DFT results

1. copper iron chromium oxide (Cu<sub>3</sub>Fe<sub>2</sub>CrO<sub>6</sub>) [C2/m]: r²SCAN+U formation energy -1.43 eV per atom
2. zirconium nickel boride (ZrNi<sub>4</sub>B) [R3m]: DFT (r2SCAN) volume 11.4 Å³ per atom
3. beryllium diboride [P6<sub>3</sub>/mmc]: DFT-PBE shear modulus 184 GPa, Young's modulus 433 GPa [experimental value: BeB2 (P6/mmm): shear modulus 154 GPa (ceramic, contains a small amount of Be2B, sample density 2.25 g/cm3)]
4. Sn<sub>2</sub>(BF<sub>4</sub>)F<sub>3</sub> [Ccc2]: r²SCAN+rVV10 formation energy -2.70 eV per atom
5. ThPtAl [Pnma]: DFT (r2SCAN) density 11.77 g/cm³, energy above competing phases 59 meV/atom, cohesive energy 6.17 eV/atom, states at Fermi level 0.80 per eV per atom
6. Y(BH<sub>4</sub>)Br<sub>2</sub> [C2/m]: r²SCAN+rVV10 density 3.10 g/cm³, energy above competing phases 37 meV/atom, cohesive energy 3.77 eV/atom
7. calcium europium hydride (CaEu<sub>2</sub>H<sub>6</sub>) [P-62m]: r²SCAN+U, with Eu²⁺ and U = 5 eV band gap with the 4f electrons by r2SCAN+U 1.91 eV
8. sodium calcium titanium fluoride (NaCaTiF<sub>6</sub>) [P-31c]: DFT (r2SCAN) (remark: the magnetic order is undecided) largest atomic moment 0.71 μB, magnetisation 0.09 T, lead of parallel spins over the best other order 0.0 meV per magnetic atom
9. niobium oxyphosphate [C2]: r²SCAN+rVV10 formation energy -2.71 eV per atom
10. Tl<sub>3</sub>CrBrCl<sub>4</sub> [C2/c]: r²SCAN+U+rVV10 net magnetic moment 0.00 μB per atom
11. ScMgHg2 [Fm-3m]: DFT (r2SCAN) bulk modulus 77 GPa
12. thallium uranium oxide (TlUO<sub>3</sub>) [Pm-3m]: r²SCAN, Reuss's bound at 300 K Reuss bulk modulus at 300 K by r2SCAN 144 GPa
13. Cs<sub>3</sub>CoO<sub>3</sub>(O<sub>2</sub>) [Ima2]: r²SCAN+U formation energy -1.25 eV per atom
14. copper(II) bromide [C2/m]: r²SCAN+rVV10 volume 25.1 Å³ per atom [experimental value: volume 25.58 Å³/atom (293 K, diffraction)]
15. potassium copper sulfide (K<sub>3</sub>CuS<sub>2</sub>) [Ibam]: HSEsol formation energy -0.96 eV per atom
16. DyTiO3Cl [C2/m]: hybrid DFT (HSE06) (remark: 4f levels left out) computed least direct gap 4.96 eV
17. manganese(III) fluoride [P6/m]: r²SCAN+U lead of parallel spins over the best other order 13 meV per magnetic atom
18. yttrium hafnium gallium arsenide (YHf<sub>4</sub>Ga<sub>4</sub>As) [Pmmn]: DFT (r2SCAN) density 9.76 g/cm³, cohesive energy 5.19 eV/atom, states at Fermi level 0.365 per eV per atom
19. potassium magnesium germanide (K<sub>2</sub>MgGe<sub>4</sub>) [F-43m]: DFT (r2SCAN) density 3.07 g/cm³, cohesive energy 2.86 eV/atom
20. beta-Ti3Au [Pm-3n]: DFT (r2SCAN) shear modulus 77 GPa, Young's modulus 197 GPa
21. Ag3BO3 [R32]: r²SCAN+rVV10 density 6.97 g/cm³, energy above competing phases 62 meV/atom, cohesive energy 4.46 eV/atom, states at Fermi level 0.17 per eV per atom
22. defect chalcopyrite magnesium gallium selenide: HSE06+D3 volume 24.2 Å³ per atom
23. sodium barium selenide (Na<sub>2</sub>BaSe<sub>2</sub>) [Cmc2<sub>1</sub>]: r²SCAN+rVV10 density 4.03 g/cm³, energy above competing phases 42 meV/atom, cohesive energy 3.65 eV/atom
24. anti-rutile dititanium nitride: DFT-PBE net magnetic moment 0.00 μB per atom
25. InCl [Pm-3m]: HSEsol volume 26.4 Å³ per atom [experimental value: InCl (P213): volume 29.56 Å³/atom (diffraction)]
26. lithium copper aluminum selenide (Li<sub>4</sub>CuAlSe<sub>4</sub>) [P2<sub>1</sub>]: hybrid DFT (HSE06) computed least direct gap 3.37 eV
27. Sc<sub>2</sub>B<sub>3</sub>C [Pmm2]: r²SCAN+rVV10 density 3.95 g/cm³, cohesive energy 6.68 eV/atom, states at Fermi level 0.217 per eV per atom
28. Cs<sub>6</sub>AuO<sub>2</sub>Br [P-6m2]: DFT (r2SCAN) density 4.86 g/cm³, energy above competing phases 0 meV/atom, cohesive energy 2.64 eV/atom
29. chalcopyrite silver gallium telluride: hybrid DFT (HSE06) computed least direct gap 1.24 eV [experimental value: band gap 1.15 eV]
30. lithium tin selenide (Li<sub>2</sub>SnSe<sub>3</sub>) [Cc]: optB86b-vdW computed band gap 1.19 eV
31. Ag<sub>2</sub>VO<sub>2</sub>(AsO<sub>4</sub>) [P-1]: hybrid DFT (HSE06) computed least direct gap 2.94 eV
32. La<sub>6</sub>Co<sub>5</sub>TeO<sub>18</sub> [P2<sub>1</sub>/c]: r²SCAN+U bulk modulus 149 GPa